Ga6AlAs4Sb3 [P1] by r2SCAN meta-GGA => lattice constant a 4.156 Å, lattice constant b 7.182 Å, lattice constant c 12.44 Å
RuCoAl [Cmcm] by DFT (PBEsol) => lattice constant a 4.180 Å, lattice constant b 8.512 Å, lattice constant c 4.242 Å, density 8.229 g/cm³, mean distance to the nearest neighbour 2.454 Å, shortest distance between two atoms 2.411 Å
K2TlGaF6 [R-3] by HSE06 hybrid DFT => lattice constant a 6.441 Å, lattice constant c 14.85 Å
Y3CuAl3 [P-1] by r2SCAN meta-GGA => lattice constant a 4.406 Å, lattice constant b 5.817 Å, lattice constant c 13.65 Å
CsAuS [Cmcm], Sb incorporated on the S sublattice, 1 in 8 by HSE06 hybrid DFT => lattice constant a 7.180 Å, lattice constant b 8.636 Å, lattice constant c 7.093 Å, mean distance from the doped site to its 2 nearest neighbours 2.579 Å, change in volume per atom 3.480 %
orthorhombic MgSiN2 [Pna21] by r2SCAN meta-GGA => lattice constant a 5.272 Å, lattice constant b 6.453 Å, lattice constant c 4.985 Å [experimental value: a = 5.271, b = 6.469, c = 4.984 Å (10 K, time-of-flight neutron powder diffraction, on the paper's own axes)]
CaPtAl3 [Fmm2] by r2SCAN meta-GGA => lattice constant a 5.976 Å, lattice constant b 5.982 Å, lattice constant c 10.98 Å, density 5.349 g/cm³, mean distance to the nearest neighbour 2.621 Å, mean distance from Ca to its 16 nearest neighbours 3.349 Å
RhPtSi [F-43m], Zn incorporated on the Pt sublattice, 1 in 8 by r2SCAN meta-GGA => lattice constant a 5.620 Å, mean distance from the doped site to its 4 nearest neighbours 2.502 Å, change in volume per atom -0.034 %
CaAu2AgZn2 [P-3m1], Ga incorporated on the Zn sublattice, 1 in 12 by r2SCAN meta-GGA => lattice constant a 4.472 Å, lattice constant c 6.589 Å, mean distance from the doped site to its 7 nearest neighbours 2.833 Å, change in volume per atom -0.552 %
PdGa3, (100) surface slab, about 8 Å thick by DFT (PBEsol) => lattice constant a 8.400 Å, lattice constant b 9.090 Å, mean distance to the nearest neighbour 2.512 Å, height between the outermost atoms 6.800 Å
InGa3As4 [Pm], Te substituting for As (site 3 of 4), 1 in 16 by r2SCAN meta-GGA => lattice constant a 6.761 Å, lattice constant b 4.110 Å, lattice constant c 7.111 Å, mean distance from the doped site to its 4 nearest neighbours 2.756 Å, change in volume per atom 2.388 %
ZnPt17Si9 [Cm] by DFT (PBEsol) => lattice constant a 9.554 Å, lattice constant b 11.37 Å, lattice constant c 7.368 Å
Hf2AsP [R-3m], Zr substituting for Hf, 1 in 32 by r2SCAN meta-GGA => lattice constant a 3.741 Å, lattice constant c 18.60 Å, mean distance from the doped site to its 6 nearest neighbours 2.679 Å, change in volume per atom 0.102 %
ZrTiZn4 [F-43m] by r2SCAN meta-GGA => lattice constant a 7.220 Å
IrIn2, (110) surface slab, about 9 Å thick by DFT (PBEsol) => lattice constant a 4.471 Å, lattice constant b 6.323 Å, mean distance to the nearest neighbour 2.687 Å, height between the outermost atoms 6.725 Å
ScRh2CoB [P4/mmm] by DFT (PBEsol) => lattice constant a 4.060 Å, lattice constant c 3.866 Å
Ta2MoVS8 [Pmm2], Cl substituting for S (next to 2 Ta and 1 V), 12.5% Cl by r2SCAN+D3(BJ) => lattice constant a 3.239 Å, lattice constant b 12.24 Å, lattice constant c 5.651 Å, mean distance from the doped site to its 3 nearest neighbours 2.527 Å, change in volume per atom -0.163 %
Ca2BiSb [R3m] by r2SCAN meta-GGA => lattice constant a 4.932 Å, lattice constant c 19.39 Å, density 5.012 g/cm³, mean distance to the nearest neighbour 3.133 Å, shortest distance between two atoms 3.057 Å
hexagonal yttrium indium oxide [P6_3cm], C incorporated on the O sublattice (site 3 of 4), 1 in 18 by r2SCAN meta-GGA => lattice constant a 6.318 Å, lattice constant c 12.38 Å, mean distance from the doped site to its 4 nearest neighbours 2.407 Å, change in volume per atom 1.679 %
YSc2N3 [Cmcm] by HSE06 hybrid DFT => lattice constant a 11.43 Å, lattice constant b 6.567 Å, lattice constant c 4.650 Å, density 4.203 g/cm³, mean distance to the nearest neighbour 2.154 Å, shortest distance between two atoms 2.114 Å
ScNi5Ga7 [Imm2], Si incorporated on the Ga sublattice (next to 7 Ga, 6 Ni and 1 Sc), 7.14% Si by r2SCAN meta-GGA => lattice constant a 4.988 Å, lattice constant b 8.466 Å, lattice constant c 8.223 Å, mean distance from the doped site to its 14 nearest neighbours 2.799 Å, change in volume per atom -0.606 %
In4Ga2Te3Se3 [Cm] by HSE06+D3 => lattice constant a 20.93 Å, lattice constant b 4.082 Å, lattice constant c 9.829 Å, density 5.403 g/cm³, mean distance to the nearest neighbour 2.630 Å, β of the conventional cell 116.9 °
cadmium indate (CdIn2O4) [I4_1/amd], Cr incorporated on the Cd sublattice, 1 in 4 by r2SCAN meta-GGA (remark: doubtful: the run may have ended in a false, metastable or unconverged electronic or spin state) => lattice constant a 6.525 Å, lattice constant c 9.011 Å, mean distance from the doped site to its 4 nearest neighbours 2.058 Å, change in volume per atom -1.477 %
CdZn5Te6 [R3], Ga substituting for Zn (site 3 of 3), 1 in 20 by r2SCAN meta-GGA => lattice constant a 7.574 Å, lattice constant c 21.66 Å, mean distance from the doped site to its 4 nearest neighbours 2.764 Å, change in volume per atom 0.922 %